Computed values

crystal	space group	case	measured	theory	result
indium aluminum antimonide In<sub>2</sub>AlSb<sub>3</sub>	I-4m2	-	-	r2SCAN+rVV10	E<sub>form</sub> -0.21 eV atom⁻¹
gallium aluminum antimonide Ga<sub>3</sub>AlSb<sub>4</sub>	P-43m	gap: own, wavelength: 589, thickness: 500	-	r2SCAN+rVV10 with independent particles and r2SCAN+rVV10's gap, at long wavelengths	n(0) (IPA) 3.73; static birefringence Δn (IPA) 0.000
Ag<sub>3</sub>PSe<sub>4</sub>	Pmn2<sub>1</sub>	-	-	r2SCAN	static ε<sub>r</sub> 11.3
Tl2BiSbTe4	P2/m	-	-	perturbation theory (r2SCAN)	optical dielectric constant (AMSET input) 26.2
actinium copper silicide Ac<sub>3</sub>Cu<sub>2</sub>Si<sub>4</sub>	C2/m	-	-	the Boltzmann equation for a metal (on r2SCAN's electron-phonon coupling, with PBEsol's spin-orbit correction)	electron mean free path λ at room temperature (r2SCAN, with any SOC correction) 5.4 nm; r2SCAN electron-phonon resistivity at room temperature, SOC-corrected where applicable 56.34 micro-ohm cm; r2SCAN square-wire resistivity ρ (w = 8 nm, T = 300 K, any SOC correction included) 58.8 micro-ohm cm; τ<sub>Drude</sub>(300 K) 12.0 fs; r2SCAN electrical resistivity anisotropy ratio (max/min, including any SOC correction) 3.76; ρ<sub>ph</sub>(300 K) along the best-conducting direction (r2SCAN, SOC-corrected where applicable) 39.84 micro-ohm cm
CuAlTe<sub>2</sub> (copper aluminum ditelluride)	I-42d	temperature: 300, mass of: Al, mass: 69.7	-	Boltzmann equation in r2SCAN+rVV10, with Al's mass set to 69.7	r2SCAN Boltzmann-transport lattice thermal conductivity κ<sub>lat</sub> at room temperature, averaged over x, y and z, with the mass of one element artificially changed 12.34 W/m·K; maximum directional κ<sub>L</sub> at room temperature from the r2SCAN phonon Boltzmann transport equation with one element's mass modified 12.61 W/m·K; smallest principal component of the lattice thermal conductivity tensor at room temperature from the Boltzmann transport equation with r²SCAN and a modified mass for one element 12.21 W/m·K; κ<sub>lat</sub> anisotropy ratio (max/min) at room temperature from the r2SCAN phonon BTE with mass substitution on a single element 1.03; r2SCAN BTE isotope-pure κ<sub>ph</sub> at room temperature, averaged over directions, with one element assigned a different mass 12.54 W/m·K; r²SCAN BTE mode-averaged phonon linewidth normalized by frequency at room temperature with mass substitution on one element 1.04 %
silver zinc gallium sulfide AgZn<sub>2</sub>GaS<sub>4</sub>	I-42m	-	-	AMSET without the carriers' screening of phonons (r2SCAN's bands fitted to HSE06's, with spin-orbit coupling)	AMSET hole drift mobility at T = 600 K 6 cm²/Vs; (S²σ)_max for hole doping (AMSET, T = 600 K) 11.7 μW/(cm K²); AMSET thermopower at 600 K for 10¹⁹ cm⁻³ hole doping 507 uV/K; p-type zT_max at 600 K for an assumed κ<sub>lat</sub> 0.52; second-best-axis μ<sub>p</sub> at 600 K computed with AMSET 6 cm²/Vs; intrinsic hole–polar-phonon scattering rate at 600 K 217.7 per ps
sodium indium sulfide NaInS<sub>2</sub>	R-3m	-	-	perturbation theory (r2SCAN)	optical dielectric constant (AMSET input) 5.3
barium vanadium oxide BaV<sub>4</sub>O<sub>9</sub>	P4/n	-	BaV4O9 (P2/c): volume 11.73 Å³/atom (250 K, diffraction)	r2SCAN+U	mean atomic volume 14.7 Å^3/atom
Ba2HfO4	I4/mmm	-	-	HSE06	calculated direct gap E<sub>g</sub>^dir 5.05 eV
cadmium beryllium selenide Cd<sub>4</sub>BeSe<sub>5</sub>	I-4	-	-	strained cells' stresses (r2SCAN)	AMSET input longitudinal modulus 83 GPa
Nb-Ni compound NbNi<sub>8</sub>	I4/mmm	-	-	r2SCAN+rVV10	intermediate-to-maximum principal plasma frequency ratio 0.94; integrated solar absorptance A<sub>sol</sub> of an optically flat surface 33 %; visible light transmittance of a film 10 nm thick 13 %; −ε′/ε″ (1064 nm) 0.00; power reflection coefficient at 1064 nm 66 %; polarised reflectance contrast ΔR at 1064 nm 3 points